hexagonal platinum monoboride in No. 194 by SOGGA → V/N 10.7 A^3/atom [expt.: volume 9.91 Å³/atom (diffraction)]
HfTi3Mo2Pt2 in I4mm, +1.2% biaxial strain in the (110) plane by PBEsol → V/N 16.1 A^3/atom
LaPdInGa2 in I-4m2 by LDA → V/N 19.8 A^3/atom
L10 NiFe in P4/mmm, -3% uniaxial strain along [100] by LDA → V/N 10.1 A^3/atom [expt.: unstrained NiFe (P4/mmm): volume 11.49 Å³/atom (diffraction)]
rhombohedral Nb2CuAl3 intermetallic in No. 166 by HISS → V/N 14.9 A^3/atom
Ni2AuZn3 in P4/mmm by HISS → V/N 13.1 A^3/atom
rhombohedral bismuth scandate in No. 161 by Hartree-Fock (remark: doubtful) → V/N 15.4 A^3/atom [expt.: BiScO3 (C2): volume 13.73 Å³/atom (diffraction)]
monoclinic Ge3S2Se in No. 15 by r2SCAN+rVV10 → V/N 20.3 A^3/atom
trigonal W3NbS2Se6 in No. 156 by rVV10 → V/N 21.0 A^3/atom
KLiCdO2 in P3m1 by PBEsol → V/N 14.3 A^3/atom
double perovskite Sr2AlTaO6 in Fm-3m by OFR2 → V/N 11.8 A^3/atom
monoclinic aluminum telluride in No. 8 by LDA → V/N 30.5 A^3/atom
Lu2AuCuGe2 in P3m1 by AM05 → V/N 18.4 A^3/atom
tetragonal cesium rubidium cadmium phosphide CsRbCd2P2 in No. 99 by r2SCAN → V/N 29.0 A^3/atom
tetragonal lanthanum phosphide La2P in No. 141 by r2SCAN+SOC → V/N 34.3 A^3/atom
Sr2CdO3 in P-3m1 by PBEsol → V/N 15.3 A^3/atom
HfNbN2 in P63/mmc by r2SCAN → V/N 11.1 A^3/atom
trigonal yttrium indium aluminum nitride Y2InAlN4 in No. 156 by PET-OMAD-S (machine-learned potential) → V/N 15.4 A^3/atom
rhombohedral BaPdCuGa intermetallic in No. 160 by PBEsol → V/N 22.6 A^3/atom
tetragonal magnesium tantalum nitride MgTaN2 in No. 141 by TM → V/N 10.1 A^3/atom
orthorhombic Co2WVZr2Si4 in No. 21 by r2SCAN+rVV10 → V/N 14.9 A^3/atom
Li3MoO3F3 in R3, -1% biaxial strain in the (0001) plane by r2SCAN → V/N 10.0 A^3/atom
monoclinic CdRbSbBr2Cl4 in No. 5 by PET-OMat-S+D3(BJ) (machine-learned potential) → V/N 33.4 A^3/atom
SnBr2 in C2/m, +0.75% uniaxial strain along [100] by r2SCAN+rVV10 → V/N 31.3 A^3/atom